Computed values

According to DFT (PBEsol), Mg4Bi2O (space group I4/mmm) has an arithmetic mean of the Voigt and Reuss shear moduli of 25.71 GPa, an E_VRH of 67.10 GPa, an elastic constant C11 of 95.33 GPa, an elastic constant C12 of 27.56 GPa, an elastic constant C13 of 42.99 GPa and an elastic constant C33 of 102.3 GPa.
At the r2SCAN+rVV10 level, InGa3AsBi3 (space group Amm2) (+0.5% biaxial strain in the (001) plane) shows a volume per atom of 30.7 A^3/atom.
According to WC, LaBiTiAlO6 (space group R3) has a computed bandgap of 0.00 eV.
At the AM05+SOC level, SnGe2Pb2 (space group Imm2) (remark: doubtful: it includes the strain energy of another functional's geometry) shows a ΔEf of 0.21 eV atom⁻¹.
At the optB88-vdW level, Mn2IrB2 (space group Cmmm) shows a net spin moment of 1.03 μ_B/atom.
At the hybrid DFT (HSE06) level, Ti6Nb4CoPd (space group I4/mmm) (+1.5% (110) biaxial strain) (remark: doubtful) shows a strain energy Es of -1.959 meV per atom.
According to hybrid DFT (HSE06), Mg3ZnSeTe3 (space group Cm) has a ΔEf of -1.00 eV atom⁻¹.
At the DFT (r2SCAN) level, K2CaTiS4 (space group P2/m) shows a volume per atom of 23.6 A^3/atom.
According to hybrid DFT (HSE06), Tl2PdClBr3 (space group Amm2) has a computed bandgap of 2.04 eV.
According to DFT (LDA), Ta3Nb3Pt2 (space group Pmm2) has a ΔEf of -0.41 eV atom⁻¹.
According to r2SCAN+SOC, Pd3Cu5 (space group Cmmm) (remark: doubtful) has a DOS within ~0.2 eV of EF of 0.394 states/eV per atom.
According to DFT (PBEsol), SrSc2ZrO6 (space group P-3m1) has a ΔEf of -3.32 eV atom⁻¹.
At the SG4 level, Rb2LiAgThO4 (space group Cm) shows a volume per atom of 17.4 A^3/atom.
Experimentally, Ca2Nb2O7 (P21) has a formation enthalpy of -3346 kJ/mol (298.15 K). At the DFT (r2SCAN) level, Ca2Nb2O7 (space group C2/m) shows a ΔEf of -3.22 eV atom⁻¹.
According to DD-RSH-CAM, Ag3SO4F (space group P-43m) has a computed bandgap of 4.80 eV.
According to HSE03, BeCu2Cl4 (space group I-42m) (8 GPa) has a volume per atom of 17.4 A^3/atom.